## PtTe in R3̄m, +1.6% equibiaxial strain in (0001), other strain components zero
HSE06+D3(BJ) results
calculated Eg: 0.00 eV
experimental value: unstrained PtTe (R-3m): band gap 0 eV (a metal, no gap)

## AlInBAs₃ in Pmn2₁
LDA results
calculated Eg (direct): 0.228 eV